DFT results

W3TeSe5 (space group P-62m) by r2SCAN+rVV10 -> calculated band gap 1.01 eV
Ti24Ge5N21 (space group P3m1) by r2SCAN -> calculated band gap 0.00 eV
CsRbSn2I6 (space group Pmc21) by r2SCAN -> calculated lowest direct bandgap 1.31 eV [experiment: Cs0.5Rb0.5SnI3 (alloy, Pnma): band gap 1.5 eV (film, photoluminescence peak)]
cadmium(II) chromate (CdCrO4) (space group Pmn21) by r2SCAN+U -> density 4.69 g/cc [experiment: CdCrO4 (phase not stated): density 4.5 g/cm³]
Ge3I4Br2 (space group C2/m) by r2SCAN+rVV10 -> calculated band gap 2.13 eV
Pb3Bi24ThTe12Se12S4 (space group Cm) by r2SCAN -> density 7.61 g/cc, signed distance to the hull of all other phases (positive above) 49 meV/atom, cohesive energy of the solid 2.87 eV per atom, DOS at the Fermi level 0.19 per eV per atom
GaSb3O6(PO4)2 (space group R-3m) by r2SCAN+rVV10 -> modulus of elasticity in shear 65 GPa, tensile modulus 170 GPa
Mg15AlSi15BAs24P8 (space group P1) by r2SCANh -> density 3.34 g/cc, signed distance to the hull of all other phases (positive above) 46 meV/atom
Ba12Zn11PdZr2S28(211) (space group Cm) by r2SCAN (remark: may be polar) -> E_surf 0.54 J/m^2
NaReN2 (space group P63/mmc) by r2SCAN -> cell volume per atom 10.4 Å^3/atom
Li2SrGeS4 (space group I-42m) by HSE06 -> magnetic moment per atom 0.00 μB per atom
Sr14Sn3As12 (space group R3) by r2SCAN+rVV10 -> density 4.85 g/cc, signed distance to the hull of all other phases (positive above) -23 meV/atom, cohesive energy of the solid 3.80 eV per atom
Y2ScN3 (space group P-3m1) by r2SCAN -> modulus of elasticity in shear 134 GPa, tensile modulus 322 GPa
Ba2Ru7O18 (space group P-1) by r2SCAN -> magnetic moment per atom 0.00 μB per atom
HfSnN2 (space group R3m) by HSE06 -> calculated band gap 1.59 eV
Li3SF (space group Pm-3m) by r2SCAN -> ΔE_f -2.09 eV per atom
Na3Pt4Ge4 (space group I-43m) by r2SCAN -> magnetic moment per atom 0.00 μB per atom
Hf3Hg2C2 (space group R-3m) by r2SCAN -> bulk elastic modulus 141 GPa
Ba3BeO4 (space group R-3c) by r2SCAN+rVV10 -> density 5.81 g/cc, signed distance to the hull of all other phases (positive above) -14 meV/atom, cohesive energy of the solid 5.67 eV per atom
Co5Cu3Al7Si (space group R3m) by r2SCAN -> cell volume per atom 11.8 Å^3/atom
Lu2YO3(OH)Se (space group R-3m) by optB86b-vdW -> density 7.59 g/cc, signed distance to the hull of all other phases (positive above) 22 meV/atom
SrHf2Ta4N10 (space group Amm2) by r2SCAN -> ΔE_f -1.36 eV per atom
wurtzite zinc telluride(21-30) (space group P63mc) by r2SCAN -> E_surf 0.28 J/m^2 [experiment: ZnTe (F-43m): surface energy 0.56 J/m² ((110) face, fracture energy, fracture experiments)]
SrZnSn2O6 (space group P42/nmc) by r2SCAN+rVV10 -> magnetic moment per atom 0.00 μB per atom
cubic ruthenium ditelluride by r2SCAN+rVV10 -> density 8.96 g/cc, signed distance to the hull of all other phases (positive above) -411 meV/atom, cohesive energy of the solid 4.31 eV per atom [experiment: density 9.066 g/cm³ (pyrite)]
Cr5O12 (space group Pbcn) by r2SCAN+U -> ΔE_f -1.82 eV per atom [experiment: formation enthalpy -2888.9 kJ/mol (298 K)]
calcium pyrotantalate (Ca2Ta2O7) (space group Fd-3m) by r2SCAN -> cell volume per atom 12.9 Å^3/atom [experiment: volume 12.67 Å³/atom (diffraction)]
Mg2CuIn8 (space group P4/mmm) by r2SCAN -> calculated band gap 0.00 eV
TaIrAuAl (space group P4/nmm) by r2SCAN -> ΔE_f -0.50 eV per atom
AgCu4ZnO8 (space group Cm) by r2SCAN (remark: the magnetic order is undecided) -> magnetic moment per atom 0.50 μB per atom
NaAB (NaBNH5) (space group Pbca), (001) face by band alignment in G0W0 (on r2SCAN's bands) -> G0W0 ionization potential of the most stable surface 7.18 eV, electron affinity χ of the lowest-energy surface from G_0W_0 -0.36 eV
scandium orthotantalate (ScTaO4) (space group C2/m) by r2SCAN -> cell volume per atom 13.7 Å^3/atom